GGA-PBEsol gives Ti₂LaKO₆ in I4̄2m a volume of 11.7 Å³/atom.

LDA predicts that Zr₄Hf₃Ge in Pmm2 (remark: doubtful: it includes the strain energy of another functional's geometry) has a formation energy of -0.09 eV/atom.

GGA-PBE predicts that AlCu₂Ag₂ in Immm ((100) plane strained biaxially by +2.4%, remaining dimensions unchanged) has a density of states within about 0.2 eV of the Fermi level of 0.286 states/eV per atom, an energy relative to the unstrained cell of 11.19 meV/atom and a mean in-plane stress, positive in tension of 4.840 GPa.

r²SCAN predicts that niobium dioxide in I4₁/a (uniaxially strained by -2.4% along [001], zero transverse strain) has an energy relative to the unstrained cell of 9.388 meV/atom and a uniaxial stress, positive in tension of -10.47 GPa.

rev-vdW-DF2 predicts that ordered Sn₀.₅Ge₀.₅O in P4/nmm ((001) biaxial strain, ε = -1.5%) (remark: without LO-TO splitting) has a highest zone-center phonon frequency of 538 cm-1.

GGA-PBE gives gallium(II) selenide in P6₃/mmc ((112̄0) plane strained biaxially by +3%, remaining dimensions unchanged) a density of states within about 0.2 eV of the Fermi level of 0.321 states/eV per atom, an energy relative to the unstrained cell of 15.64 meV/atom and a mean in-plane stress, positive in tension of 3.784 GPa.

HSE gives Hg2ZnSeTe2 in I-4m2 a calculated smallest direct gap of 0.327 eV.

SevenNet-l3i5 (machine-learned potential) gives ZnHgSeTe in P3m1 a bulk modulus of 38 GPa.

GGA-PBE gives Co₆NbTi in P4/mmm a density of states within about 0.2 eV of the Fermi level of 0.987 states/eV per atom.

GFN1-xTB (tight binding) predicts that an ultrathin sheet of ReMoNb₂SeS₇ (ε_biax = +3% in plane) has a density of states within about 0.2 eV of the Fermi level of 0.503 states/eV per atom, an energy relative to the unstrained cell of 14.11 meV/atom and a mean in-plane stress, positive in tension of 2.381 N/m.

r²SCAN gives CrBaOF₄ in Fdd2 a net magnetic moment of 0.29 μB/atom.

rev-vdW-DF2 predicts that FePSe3 in C2/m has a calculated band gap of 0.00 eV. Experiment gives FePSe3 (R-3) an optical gap of 1.3 eV (at an unstated temperature, on a bulk crystal).

PET-OMat-S (machine-learned potential) predicts that cadmium(II) chloride in Pbcn has a formation energy of -1.24 eV/atom. As measured, CdCl2 (R-3m) has a formation enthalpy of -389 kJ/mol (298 K).

r²SCAN predicts that HgMn₃Cs₄F₁₂ in R3̄m has a largest spin moment on one atom of 4.590 μB.

rev-vdW-DF2 gives Al₂GaIn₃N₆ in Cm ((001) biaxial strain, ε = +2.4%) a calculated band gap of 0.88 eV.

AM05 gives Hg₂La in P6/mmm ((0001) biaxial strain, ε = -3%) a density of states within about 0.2 eV of the Fermi level of 0.871 states/eV per atom, a mean Fermi velocity of 4.247 10⁵ m/s and a mean in-plane stress, positive in tension of -6.739 GPa.

rev-vdW-DF2 gives NiFeCl₄ in C2/m (ε_[010] = +0.8%, uniaxial) a volume of 20.1 Å³/atom.

GGA-PBEsol predicts that AlGa₂InSe₆ in Cm has a density of 5.433 g/cm³, a mean distance to the nearest neighbour of 2.501 Å, a lattice constant a of 16.00 Å, a lattice constant b of 3.885 Å, a lattice constant c of 7.589 Å and a β of the conventional cell of 102.0 °.

PET-OMat-S (machine-learned potential) gives matlockite (PbFCl) in P4/nmm (at 6 GPa) a volume of 19.1 Å³/atom. Measurements on PbFCl (P4/nmm) at ambient pressure find a volume of 20.32 Å³/atom (diffraction).

GGA-PBEsol predicts that Ca₂MgH₄Bi₂O₁₀ in P1̄ (remark: doubtful) has a hole mass (harmonic mean over directions) of 3.436 m_e.

optB86b-vdW gives Cd₅MgSe₃Te₃ in P3m1 a volume of 31.6 Å³/atom.

GGA-PBEsol gives Ni₃PtGeSi₃ in Pm (at p = 3 GPa) a lattice constant a of 5.222 Å, a lattice constant b of 3.428 Å, a lattice constant c of 5.698 Å, a density of 8.597 g/cm³, a mean distance to the nearest neighbour of 2.308 Å and a shortest distance from Pt to its first shell of neighbours of 2.357 Å.

r²SCAN+rVV10 predicts that Al4Se3S in P3m1 (+1.6% biaxial strain in the (0001) plane) has a hole mass (harmonic mean over directions) of 0.525 m_e.

HSE06@PBE predicts that germylene in P4₃2₁2 (sheared by +3.38% between the [100] and [001] axes) has a calculated smallest direct gap of 1.986 eV.

r²SCAN gives an ultrathin sheet of ordered Mg₀.₅Zn₀.₅Br₂ an ionization energy of 7.54 eV.

LDA gives Cs2Pb2ClBr5 in Fmm2 (-2.4% biaxial strain in the (010) plane, other dimensions held) a calculated band gap of 1.36 eV.

PW91 predicts that SnMn₆GeC₂ in P4/mmm has a largest spin moment on one atom of 1.232 μB.

PBE+D3(BJ) predicts that InRbCs₂F₆ in Fm3̄m (ε_[111] = -3%, uniaxial) (remark: doubtful) has a hole mass (harmonic mean over directions) of 1.886 m_e.

PET-OMat-S (machine-learned potential) gives ScBi2FeO6 in R3 (remark: without LO-TO splitting) a highest zone-center phonon frequency of 632 cm-1.

GGA-PBE predicts that ordered Cd₀.₅Zn₀.₅S in P4̄m2 ((110) biaxial strain, ε = +0.5%) has a lowest optical phonon at the zone centre (negative if imaginary) of 69.21 cm⁻¹, a mean electronic relative permittivity of 6.132 and a long-wavelength refractive index (mean over directions) of 2.476.

GFN1-xTB (tight binding) predicts that SbB₅N₆ in Amm2 has a volume of 10.5 Å³/atom.

LDA gives AlAgGe in F4̄3m a calculated band gap of 0.00 eV.